First-principles data

| formula | space group | system | measured | method | result |
|---|---|---|---|---|---|
| rhombohedral Mg2HfSiO6 | R3, no. 146 | - | - | GGA-PBE | shear modulus (Hill average) 88.27 GPa; Young's modulus (Hill average) 221.9 GPa; elastic constant C11 330.8 GPa; elastic constant C12 134.3 GPa; elastic constant C13 65.33 GPa |
| trigonal ordered CrW0.5Mo0.5N2 | P3m1, no. 156 | P3m1 order with 14% unlike pairs | - | MACE-MPA-0 (machine-learned potential) | shear modulus (Hill average) 172.4 GPa; Young's modulus (Hill average) 448.2 GPa; elastic constant C11 578.0 GPa; elastic constant C12 265.8 GPa; elastic constant C13 234.8 GPa; elastic constant C33 751.7 GPa |
| GaP | F-43m | on the lattice of GaAs | unstrained GaP (F-43m): shear modulus = 55.3 GPa (isotropic average of measured elastic constants), Young's modulus = 140 GPa; unstrained GaP (cubic, F-43m): C44 = 70.3 GPa; unstrained GaP (zinc blende, F-43m): C11 = 140.5 GPa (300 K); unstrained GaP (zincblende, F-43m): C12 = 62 GPa (300 K) | r²SCAN | shear modulus (Hill average) 48.79 GPa; Young's modulus (Hill average) 110.1 GPa; elastic constant C11 99.97 GPa; elastic constant C12 24.09 GPa; elastic constant C44 57.74 GPa |
| rhombohedral ordered Si0.5Ge0.5 | R-3m, no. 166 | - | - | GGA-PBE | shear modulus (Hill average) 54.70 GPa; Young's modulus (Hill average) 131.9 GPa; elastic constant C11 154.8 GPa; elastic constant C12 39.21 GPa; elastic constant C13 30.49 GPa |